We ran DFT (r2SCAN) on LaHfSbO6 in #149 and found that its volume per atom is 14.4 Å3/atom.
We ran DFT (r2SCAN) on AgBiOSe in #129 and found that its volume per atom is 19.1 Å3/atom.
We ran DFT (PBEsol) on Heusler HoCu2In and found that its volume per atom is 17.2 Å3/atom. Experimentally, it has a volume of 17.77 Å³/atom (diffraction).
When Ba4SnO6 in R-3c is calculated with DFT (r2SCAN), the volume per atom is 18.1 Å3/atom.
When Sr2GdMoO6 in #14 is calculated with r2SCAN+U, the volume per atom is 14.2 Å3/atom.
When SrSnTeO6 in #149 is calculated with hybrid DFT (HSE06), the volume per atom is 14.6 Å3/atom.
We ran DFT (r2SCAN) on Zr4Zn2O in #227 and found that its volume per atom is 17.2 Å3/atom.
When LaIrGeO in #129 is calculated with DFT (r2SCAN), the volume per atom is 18.5 Å3/atom.
We ran DFT (r2SCAN) on α-Mg2V2O7 and found that its volume per atom is 11.7 Å3/atom. Measurements on Mg2V2O7 (P21/c) find a volume of 11.74 Å³/atom (diffraction).
We ran r2SCANh on YBiO3 in #161 and found that its volume per atom is 16.0 Å3/atom.
When spinel ZnSc2S4 is calculated with r2SCAN+rVV10, the volume per atom is 20.4 Å3/atom.
When GaGe2Sb in #122 is calculated with r2SCAN+rVV10, the volume per atom is 25.7 Å3/atom.
When Mg2ZnO3 in P-3m1 is calculated with DFT (r2SCAN), the volume per atom is 9.4 Å3/atom.
We ran r2SCAN+rVV10 on Zr3Ni3Sb4 in #220 and found that its volume per atom is 18.6 Å3/atom. Experiment gives it a volume of 18.60 Å³/atom (295 K, diffraction).
We ran DFT (r2SCAN) on MnP-type ZrTe and found that its volume per atom is 24.8 Å3/atom. Experimentally, it has a volume of 24.20 Å³/atom (293 K, diffraction).
When Zr3Tc2Zn in #164 is calculated with DFT (r2SCAN), the volume per atom is 17.9 Å3/atom.